Computed values

Q: What does HISS give for the BeCdSe₂ (100) surface (Pna2₁, No. 33) (6.7 Å thick layer)?
A: The ionization energy is 6.8 eV.

Task: estimate the rVV10 result for a sheet of WO2Cl2 (Cc) (1 layer).
Answer: ionization energy 8.1 eV

Q: What does DFT (PBEsol) give for the Ag₂BaHfSe₄ (100) surface (I222, No. 23) (10.0 Å thick layer)?
A: The ionization energy is 5.6 eV.

Task: estimate the HLE16 result for a freestanding sheet of Br₄MnPb (P2/m, No. 10) (layer count 3).
Answer: ionization energy 8.5 eV

Q: What does DFT (r2SCAN) give for a (100) surface slab of indium phosphide (~14 Å thick, outermost P replaced by Sb)?
A: The ionization energy is 4.3 eV.

Q: What does DFT (PBEsol) give for the CuHfNS (112̄0) surface (R3̄m, No. 166) (7.2 Å thick layer)?
A: The ionization energy is 5.2 eV.

Q: What does HISS give for the Ba₃Bi₄Sc₂ (010) surface (C2/m, No. 12) (9.9 Å thick layer)?
A: The ionization energy is 3.8 eV.

Task: estimate the r2SCAN+rVV10 result for the (11-20) surface of ULa2O6 (P-3m1) (5.9 Å film).
Answer: ionization energy 5.6 eV

Task: estimate the DFT (PBEsol) result for the AsGaNa (001) surface (C2/m, No. 12) (14.2 Å thick layer).
Answer: ionization energy 3.0 eV

Q: What does HSE06+D3(BJ) give for a freestanding sheet of SSeW (Pm, No. 6) (layer count 2) (remark: doubtful)?
A: The ionization energy is 5.5 eV.

Q: What does BLYP give for the BaIrO₆Sb (112̄0) surface (P312, No. 149) (10.6 Å thick layer)?
A: The ionization energy is 4.9 eV.

Q: What does DFT (r2SCAN) give for the IrO₄Ti (110) surface (I4₁md, No. 109) (9.3 Å thick layer)?
A: The ionization energy is 6.7 eV.

Task: estimate the mTASK result for the (010) surface of SrAuSbTe3 (P21/m) (8.8 Å film).
Answer: ionization energy 4.5 eV

Task: estimate the DFT (r2SCAN) result for the Hg₂S₃Zn (100) surface (Cmc2₁, No. 36) (12.1 Å thick layer).
Answer: ionization energy 6.0 eV

Q: What does rev-vdW-DF2 give for the AsGa₂In₂N₃ (112̄0) surface (R3m, No. 160) (3.5 Å thick layer)?
A: The ionization energy is 5.6 eV.

Q: What does hybrid DFT (HSE06) give for the (10-10) surface of PbSnPo2 (R-3m) (8.0 Å film)?
A: The ionization energy is 4.8 eV.

Q: What does HSE12 give for a neutral S vacancy (next to 1 Pt and 2 Sn) in a sheet of Sn2PtS6 (27-atom cell) (remark: doubtful)?
A: The ionization energy is 6.5 eV.

Q: What does r2SCAN+rVV10 give for the As₂O₆Ra (101̄1) surface (P3̄1m, No. 162) (10.4 Å thick layer)?
A: The ionization energy is 6.9 eV.

Q: What does PBEsol+D3 give for the BaMgO₂ (100) surface (P4/nmm, No. 129) (5.9 Å thick layer)?
A: The ionization energy is 4.0 eV.

Q: What does DFT (LDA) give for a freestanding sheet of Ca₂I₆Mn?
A: The ionization energy is 6.4 eV.

Task: estimate the DFT (PBEsol) result for the In₂N₄ScY (100) surface (I4̄m2, No. 119) (4.7 Å thick layer).
Answer: ionization energy 4.1 eV

Q: What does N12 give for the CaMg₂S₃ (101̄0) surface (P3̄m1, No. 164) (9.8 Å thick layer)?
A: The ionization energy is 4.1 eV.

Q: What does DFT (LDA) give for a freestanding sheet of zirconium diselenide (P6₃mc, No. 186) (layer count 2) (remark: doubtful)?
A: The ionization energy is 5.7 eV.
Measurements on ZrSe2 (P-3m1) find an ionisation energy of 6.12 eV (single crystal, (001) face, photoemission).

Task: estimate the HISS result for the CoO₆Pt₂ (112̄0) surface (P3̄1m, No. 162) (10.2 Å thick layer).
Answer: ionization energy 6.6 eV